CHGNet 0.3.0+D3(BJ) (machine-learned potential) predicts that beta-acetonitrile (C2H3N) in Cmc21 has a volume of 9.9 Å³/atom. As measured, C2H3N (Cmc21) has a volume of 10.74 Å³/atom (206 K, diffraction).
HSE06 predicts that Rh₃IrAl₄ in P4/mmm (under 5 GPa pressure) has a volume of 12.9 Å³/atom.